Q: What does DD-RSH-CAM give for perovskite potassium trifluorozincate?
A: The theoretical E_g^dir is 12.27 eV.

Q: What does hybrid DFT (HSE06) give for rhombohedral AlSiP in R3m?
A: The theoretical E_g^dir is 2.608 eV.

Task: estimate the DFT (LDA) result for orthorhombic indium gallium aluminum phosphide InGa2Al2P5 in Imm2.
Answer: theoretical E_g^dir 1.332 eV

Task: estimate the HSE06+D3(BJ) result for trigonal gallium tin selenide GaSnSe3 in P-31m.
Answer: theoretical E_g^dir 1.101 eV

Task: estimate the HISS+SOC result for monoclinic Cd2ZnC3N6 in C2/m (under 16 GPa pressure).
Answer: theoretical E_g^dir 4.702 eV

Q: What does hybrid DFT (HSE06) give for hexagonal delafossite CuScO2 (under 5 GPa pressure)?
A: The theoretical E_g^dir is 3.872 eV.
In the lab, CuScO2 (3-layer polytype, R-3m) at ambient pressure shows an optical gap of 3.88 eV (powder, UV-vis absorption spectra).

Q: What does PBE0-1/3 give for orthorhombic GaIn5P5As in Pmm2?
A: The theoretical E_g^dir is 2.389 eV.

Q: What does PBEsol+D3 give for tetragonal GaBP2 in P-4m2 (ε_[001] = +0.5%, uniaxial)?
A: The theoretical E_g^dir is 0.717 eV.

Q: What does r2SCANh give for tetragonal strontium cadmium oxide Sr2CdO3 in I4/mmm?
A: The theoretical E_g^dir is 3.042 eV.

Q: What does DFT (PBEsol) give for cubic barium silicofluoride (BaSiF6) in Fm-3m?
A: The theoretical E_g^dir is 7.113 eV.

Q: What does GLLB-SC give for tetragonal Sr4SbTe2Cl in I4/mmm ((100) in-plane biaxial strain of -2.4%)?
A: The theoretical E_g^dir is 2.414 eV.

Task: estimate the hybrid DFT (HSE06) result for α-SnS in Pnma.
Answer: theoretical E_g^dir 1.683 eV
Experimentally, it has a smallest direct gap of 1.39 eV (alpha-SnS, orthorhombic Pnma, single crystal, 27 K, spectroscopic ellipsometry).

Task: estimate the HSE06+D3(BJ) result for AlSbSe3 in C2/m (on the lattice of AlAsSe3).
Answer: theoretical E_g^dir 1.608 eV

Task: estimate the hybrid DFT (HSE06) result for Ga4Al3N7 in R3m.
Answer: theoretical E_g^dir 3.608 eV

Q: What does HSE06+D3(BJ) give for rhombohedral magnesium telluride (MgTe) in R-3m (ε_[11-20] = -3%, uniaxial)?
A: The theoretical E_g^dir is 3.046 eV.
Measurements on unstrained MgTe (F-43m) find a band gap of 3.6 eV.

Q: What does DFT (PBEsol) give for GaSiO3 in P-31m (+1.5% shear strain between [0001] and [11-20])?
A: The theoretical E_g^dir is 3.747 eV.

Task: estimate the DFT (LDA) result for monoclinic Ge2SSe3 in Cm ((001) in-plane biaxial strain of -3.6%).
Answer: theoretical E_g^dir 0.787 eV

Task: estimate the TASK result for Cd2Zn3SSe4 in R3m (-3% biaxial strain in the (11-20) plane).
Answer: theoretical E_g^dir 2.286 eV

Q: What does hybrid DFT (HSE06) give for rhombohedral In6TeS12 in R-3 (remark: doubtful: it relaxed to a cell whose proportions differ from the given one's by over 8%)?
A: The theoretical E_g^dir is 0.874 eV.

Q: What does DD-r2SCANH give for In2GaP3 in I-4m2 (-1.5% biaxial strain in the (001) plane)?
A: The theoretical E_g^dir is 1.697 eV.

Q: What does DFT (PBEsol) give for tetragonal NbFr2SeCl5 in I4mm?
A: The theoretical E_g^dir is 1.673 eV.

Task: estimate the DFT (PBEsol) result for Mg3Cd2O5 in I4/mmm.
Answer: theoretical E_g^dir 1.590 eV

Task: estimate the hybrid DFT (HSE06) result for trigonal barium strontium antimonide Ba2SrSb2 in P-3m1.
Answer: theoretical E_g^dir 1.089 eV

Task: estimate the DFT (PBEsol) result for triclinic ZnMgSeS in P1 ((001) in-plane biaxial strain of +2.4%).
Answer: theoretical E_g^dir 1.719 eV